With r2SCAN-L, we obtain for MoAl [Cmcm] an average DOS within approximately ±0.2 eV of the Fermi level of 0.722 states/eV per atom and an avg. Fermi velocity v<sub>F</sub> of 3.577 10⁵ m/s.
Calculations on Ge<sub>2</sub>Bi<sub>2</sub>Te<sub>5</sub> [R3m] with LDA yield a formation energy of -0.13 eV per atom. In experiments on Ge2Bi2Te5 (P-3m1), the formation enthalpy is -210 kJ/mol (powder, 298 K, EMF of concentration cells).